DFT (r2SCAN) predicts that Ba2 Ga1 O3 (P21) has a cell volume per atom of 20.0 Å³ per atom.
r2SCAN+rVV10 gives Mg3 Se5 Ti1 (C2/m) a cell volume per atom of 21.6 Å³ per atom.
r2SCAN+rVV10 gives C1 O4 Zr1 (I41/amd) a cell volume per atom of 9.3 Å³ per atom.
DFT (r2SCAN) predicts that Ga2 Ge3 N4 (P1) has a cell volume per atom of 13.8 Å³ per atom.
DFT (r2SCAN) predicts that Ni1 Pt1 Y1 (P63/mmc) has a cell volume per atom of 18.9 Å³ per atom.
DFT-PBEsol gives Ba1 O3 Ta1 (Pm-3m) a cell volume per atom of 13.5 Å³ per atom.
DFT (r2SCAN) gives BaCuRuO5 (P42/mmc) a cell volume per atom of 15.1 Å³ per atom.
DFT (r2SCAN) gives potassium tetrahydrogallate (Pnma) a cell volume per atom of 14.8 Å³ per atom. Experimentally, it has a volume of 15.26 Å³/atom (diffraction).